Calculated properties

Formula & Space group & System & Theory & Cell volume per atom [A^3/atom] & experiment \\
\hline
Pd₃NiSi₈ (palladium nickel silicide) & Cmmm & - & SevenNet-l3i5 (machine-learned potential) & 15.5 & - \\
Al₅GaN₃P₃ & Cm & (001) in-plane biaxial strain of -1% & MACE-MPA-0 (machine-learned potential) & 14.9 & - \\
Ti₂NbN₃ (titanium niobium nitride) & C2/m & ordered, space group C2/m, 44% unlike pairs & DFT (LDA) & 9.5 & - \\
B6N5As & Cm & at 8 GPa & GFN1-xTB (tight binding) & 7.0 & - \\
SiO2 & P6222 & +2% uniaxial strain along [0001] & non-SCC DFTB (tight binding) & 13.0 & unstrained SiO2 (P6222): volume = 13.23 Å³/atom (diffraction) \\
Pt-Cu compound PtCu₃ & Pm-3m & - & DFT (PBE) & 13.0 & - \\
HYO₂ & Pmn2₁ & - & DFT (r2SCAN) & 11.6 & - \\
ordered LiCl₀.₇₅Br₀.₂₅ & C2/m & (010) in-plane biaxial strain of +1.2% & DFT (PBE) & 18.4 & - \\
NaLaAg10 & P6/mmm & - & DFT (PBEsol) & 20.1 & - \\
Na2ZnBr4 & Pnma & -0.75% biaxial strain in the (001) plane & PET-OMat-S (machine-learned potential) & 31.1 & unstrained Na2ZnBr4 (Pnma): volume = 29.81 Å³/atom (diffraction) \\
TaNbO5 & Pmm2 & -1% biaxial strain in the (100) plane & SevenNet-0 (machine-learned potential) & 14.2 & - \\
ordered InSb₀.₅As₀.₅ & P-4m2 & at a pressure of 4 GPa & DFT (PBE) & 30.5 & - \\
PbGeC₂ & P-4m2 & - & PBE+D3 & 15.0 & - \\
Zr₂TaCo₂Si₃ (zirconium tantalum cobalt silicide) & Cmc2₁ & - & PET-OMat-S (machine-learned potential) & 15.0 & - \\
BiLiSCl₂ & Cmcm & - & PBE+D3(BJ) & 21.3 & - \\
ordered GaP₀.₂₅As₀.₇₅ & P3m1 & at a pressure of 4.5 GPa & PET-OMat-S (machine-learned potential) & 21.7 & - \\
Sc3AlN & Pm-3m & - & DFT (r2SCAN) & 17.2 & - \\
AlSb (aluminum antimonide) & P4/mmm & - & RPBE & 22.9 & AlSb (F-43m): volume = 28.86 Å³/atom (diffraction) \\
Si₄C₃Ge & Cm & -3% [100] uniaxial strain & MACE-MPA-0 (machine-learned potential) & 12.8 & - \\
paraelectric TaLiO₃ & - & - & DFT (r2SCAN) & 10.7 & TaLiO3 (R3c): volume = 10.56 Å³/atom (diffraction) \\
CdHg2ZnS4 & Amm2 & +4.5% biaxial strain in the (100) plane & PET-OMAD-S+D3(BJ) (machine-learned potential) & 23.8 & - \\
ordered Sn₀.₅Ge₀.₅O₂ & Cmmm & +0.75% [010] uniaxial strain & rigid-ion Morse (force field) & 10.7 & - \\
HfVO4 & P-421m & -1% biaxial strain in the (001) plane & DFT (PBEsol) & 11.0 & - \\
ordered ZnGa₀.₅Al₁.₅O₄ & Cm & - & DFT (PBE) & 10.3 & - \\
Ti₄V₃MoN₄ (titanium vanadium molybdenum nitride) & Pmm2 & (010) in-plane biaxial strain of -3% & PET-MAD-S 1.6 (machine-learned potential) & 11.2 & - \\
ordered SnS₁.₇₅Se₀.₂₅ & R3m & +1.5% [1-100] uniaxial strain & DFT (PBE) & 25.1 & - \\
Si5C4Ge & I-4 & - & DFT (PBE) & 12.2 & - \\
galena (PbS) & Fm-3m & input structure: Pmmn, No. 59 & DFT (PBEsol) & 25.7 & volume = 25.98 Å³/atom (200 K, diffraction) \\
Pd-Au-In compound Pd₂AuIn₂ & P3m1 & - & PET-OMat-S (machine-learned potential) & 20.0 & - \\
WRuO₄ (tungsten ruthenium oxide) & Cmmm & (001) in-plane biaxial strain of -2.4% & DFT (PBE) & 10.9 & - \\
Na & P6₃/mmc & - & PW91 & 36.6 & volume = 37.81 Å³/atom (5 K, diffraction) \\
ordered CdSe₀.₅Te₀.₅ & Cm & (001) in-plane biaxial strain of +1% & PET-OMAD-S (machine-learned potential) & 31.4 & - \\